Crystal	Symmetry	Case	Theory	Remark	Result	observed
monoclinic ordered PbS0.8Se0.2	#12	-	hybrid DFT (HSE06)	-	calculated lowest direct band-gap energy E_dir 0.705 eV	-
monoclinic K2AcLaS4	#10	-	DFT (LDA)	-	calculated lowest direct band-gap energy E_dir 2.563 eV	-
InGa2AlAs4	Pmm2	+0.8% biaxial strain in the (100) plane	M08-HX	-	calculated lowest direct band-gap energy E_dir 3.637 eV	-
AgBiF4	I41/amd	+1.6% biaxial strain in the (001) plane	DFT (PBEsol)	-	calculated lowest direct band-gap energy E_dir 3.025 eV	-
orthorhombic AlTaO4	#65	-	hybrid DFT (HSE06)	-	calculated lowest direct band-gap energy E_dir 3.439 eV	-
orthorhombic CN	#58	+1% biaxial strain in (010), no Poisson relaxation	DD-r2SCANH	-	calculated lowest direct band-gap energy E_dir 6.229 eV	-
trigonal Mg2SiO4	#164	[1-100] axis strained uniaxially by -1.2%	PBEsol+D3(BJ)	-	calculated lowest direct band-gap energy E_dir 4.825 eV	unstrained Mg2SiO4 (forsterite, Pnma): optical gap 7.5 eV (single crystal, onset of absorption, possibly excitonic, band gap may be higher, optical transmission)
monoclinic Sr2SiO4	#11	-	r2SCAN+rVV10	-	calculated lowest direct band-gap energy E_dir 5.331 eV	-
tetragonal ordered GaAs0.25P0.75	#121	-	DFT (LDA)	-	calculated lowest direct band-gap energy E_dir 1.312 eV	-
orthorhombic ordered In0.25Ga0.5Al0.25Sb	#38	-1% (100) biaxial strain	hybrid DFT (HSE06)	-	calculated lowest direct band-gap energy E_dir 0.838 eV; strain energy 2.193 meV atom⁻¹; avg. in-plane stress (+ = tension) -1.118 GPa	-
In3Al2AsN2P2	Cm	-	HISS+SOC	doubtful: the gap is so narrow that the bands may be crossed or inverted	calculated lowest direct band-gap energy E_dir 0.059 eV	-
rhombohedral Ag8SF6	#148	+1.5% biaxial strain in (10-10), no Poisson relaxation	r2SCANh+SOC	-	calculated lowest direct band-gap energy E_dir 1.121 eV; strain energy 3.077 meV atom⁻¹; avg. in-plane stress (+ = tension) 1.987 GPa	-
Rb2PtS2	Immm	-	DD-RSH-CAM	-	calculated lowest direct band-gap energy E_dir 3.821 eV	-
orthorhombic CsHO	#36	+3% (001) biaxial strain	evGW0@r2SCAN	-	calculated lowest direct band-gap energy E_dir 6.364 eV	-
tetragonal ordered GaAs0.4Sb0.6	#119	-	HISS+SOC	-	calculated lowest direct band-gap energy E_dir 0.879 eV	-
AtCl3	Cmc21	+3.6% shear strain between [100] and [001]	r2SCAN+rVV10	-	calculated lowest direct band-gap energy E_dir 1.568 eV	-
rhombohedral SiP	#160	-	HSE06+D3(BJ)	-	calculated lowest direct band-gap energy E_dir 2.702 eV	SiP (Cmc21): band gap 1.71 eV
monoclinic ordered In0.6Ga0.2Al0.2Sb	#8	under 4 GPa	hybrid DFT (HSE06)	-	calculated lowest direct band-gap energy E_dir 1.155 eV	-
trigonal GaAl2As3	#156	+2% biaxial strain in (10-10), no Poisson relaxation	DFT (LDA)	-	calculated lowest direct band-gap energy E_dir 0.772 eV	-
Cd3Hg2Zn3S8	P3m1	-3% biaxial strain in the (0001) plane, other dimensions held	WC	-	calculated lowest direct band-gap energy E_dir 0.536 eV	-
orthorhombic GeTiO4	#65	-	DFT (LDA)	-	calculated lowest direct band-gap energy E_dir 1.250 eV	-
orthorhombic Cu3PS4	#31	+1.6% biaxial strain in (001), no Poisson relaxation	hybrid DFT (HSE06)	-	calculated lowest direct band-gap energy E_dir 2.267 eV	-
Ba2CaPbTe4	P2/m	-	RS-DDH	-	calculated lowest direct band-gap energy E_dir 2.659 eV	-
orthorhombic Cd2AlNO2	#36	-	DFT (r2SCAN)	-	calculated lowest direct band-gap energy E_dir 1.217 eV	-